## Sc6Bi2SbS3 (C2/m), under uniaxial strain of -0.8% in the [010] direction
MACE-MPA-0 (machine-learned potential) results
atomic volume: 21.6 Å³/atom

## ZrRu2Sn (Fm-3m)
SCAN results
atomic volume: 16.4 Å³/atom

## rocksalt SnTe (Fm-3m), under uniaxial strain of +3% in the [110] direction
PBEsol results
atomic volume: 31.2 Å³/atom
experiment: unstrained SnTe (Fm-3m): volume = 31.45 Å³/atom (diffraction)

## Sr2GaTaO6 (C2/m)
HSE06 results
atomic volume: 12.2 Å³/atom
experiment: Sr2GaTaO6 (I4/m): volume = 12.27 Å³/atom (298 K, diffraction)

## Pb2Si3Ge3 (Cm)
r2SCAN results
atomic volume: 25.6 Å³/atom

## GeC (P-6m2)
GFN1-xTB (tight binding) results
atomic volume: 12.7 Å³/atom

## Ti2CuB2 (Cmmm)
HISS+SOC results
atomic volume: 10.6 Å³/atom

## CsLaMo2O8 (P-3m1)
MACE-MPA-0 (machine-learned potential) results
atomic volume: 24.4 Å³/atom

## MgAg2Zn3 (P6/mmm)
PET-OMat-S (machine-learned potential) results
atomic volume: 17.7 Å³/atom

## Ta2ZrMoP4 (P3m1)
PBEsol results
atomic volume: 15.7 Å³/atom

## LaFBrI (R3m)
SevenNet-l3i5+D3(BJ) (machine-learned potential) results
atomic volume: 28.7 Å³/atom

## LiHfNO (Pmmn)
OFR2 results
atomic volume: 10.5 Å³/atom

## CaY2Pt3 (P4/mmm)
AM05 results
atomic volume: 20.7 Å³/atom

## Pb5S2Se3 (R3m)
PET-OMAD-S (machine-learned potential) results
atomic volume: 35.0 Å³/atom

## MoP2 (C2/m), at a pressure of 3 GPa
PBEsol results
atomic volume: 14.1 Å³/atom

## Cs2SnHgBr6 (R-3), biaxially strained by +1.2% in the (0001) plane
r2SCAN results
atomic volume: 37.4 Å³/atom

## Sr2Ag4Ga2SnSi (C2)
optPBE-vdW results
atomic volume: 23.3 Å³/atom

## HfIn3N4 (Pm-3m), +1.6% biaxial strain in the (110) plane
SCAN+rVV10 results
atomic volume: 12.8 Å³/atom

## HgTe (F-43m)
LDA results
atomic volume: 33.6 Å³/atom
experiment: volume = 33.70 Å³/atom (diffraction)

## LiYS2 (I41/amd), biaxially strained by -1.6% in the (001) plane
SevenNet-l3i5 (machine-learned potential) results
atomic volume: 20.5 Å³/atom

## K3H2F (Immm), at 3 GPa
LDA results
atomic volume: 17.0 Å³/atom

## V5Pt (Cmmm)
HSE06 results
atomic volume: 13.2 Å³/atom

## Pt3Sn (P63/mmc)
PET-OMat-S (machine-learned potential) results
atomic volume: 16.7 Å³/atom
experiment: Pt3Sn (Pm-3m): volume = 16.00 Å³/atom (diffraction)

## In3B2NAs4 (R3m)
SOGGA results
atomic volume: 19.0 Å³/atom

## MgHgZn2S4 (R3m), biaxially strained by -2.4% in the (0001) plane
HSE06 results
atomic volume: 21.4 Å³/atom

## L12 Fe3Pt (Pm-3m), biaxially strained by -1.2% in the (110) plane
PBEsol results
atomic volume: 12.2 Å³/atom
experiment: unstrained Fe3Pt (Pm-3m): volume = 14.49 Å³/atom (diffraction)

## MgZnY (P-62m)
r2SCAN-L results
atomic volume: 23.5 Å³/atom

## In3AsO4 (P63)
r2SCAN results
atomic volume: 19.8 Å³/atom

## MgZnHgO3 (P2/m), under uniaxial strain of +1% in the [001] direction
PET-OMAD-S+D3(BJ) (machine-learned potential) results
atomic volume: 11.6 Å³/atom

## V6MoW3 (Amm2)
SG4 results
atomic volume: 14.0 Å³/atom

## delafossite ScCuO2 (R-3m), biaxially strained by +1.5% in the (11-20) plane
MACE-MPA-0 (machine-learned potential) results
atomic volume: 13.4 Å³/atom
experiment: unstrained ScCuO2 (R-3m): volume = 12.75 Å³/atom (diffraction)

## Zr3In3Al2 (P-62m)
r2SCAN results
atomic volume: 21.0 Å³/atom